Computed values

Crystal & Space group & System & Functional & Remark & top zone-centre optical mode [cm⁻¹] & expt. \\
\hline
Li2USe3 & C2/m & - & GGA-PBEsol & without LO-TO splitting & 263 & - \\
CO$_2$ & Pbcn & at 3 GPa & HSE06+D3 & without LO-TO splitting & 2477 & CO2 (alpha-CO2 (cubic), Pa-3): highest zone-centre phonon = 2344 cm⁻¹ (film, 65 K, infrared transmission spectroscopy) \\
SrAuGe3 & I4mm & - & r²SCAN & without LO-TO splitting & 220 & - \\
Ir7Cd & Fm-3m & - & GGA-PBEsol & without LO-TO splitting & 236 & - \\
Pt$_2$Al$_3$ & P-3m1 & -1.2% uniaxial strain along [0001] & r²SCAN & without LO-TO splitting & 375 & - \\
MgSc2S4 & Fd-3m & - & GGA-PBEsol & without LO-TO splitting & 364 & - \\
Sn$_4$GeSi$_7$ & P3m1 & - & PET-OMat-S (machine-learned potential) & without LO-TO splitting & 450 & - \\
Co$_2$Pt$_4$AuCu & P4mm & - & EAM (force field) & without LO-TO splitting & 241 & - \\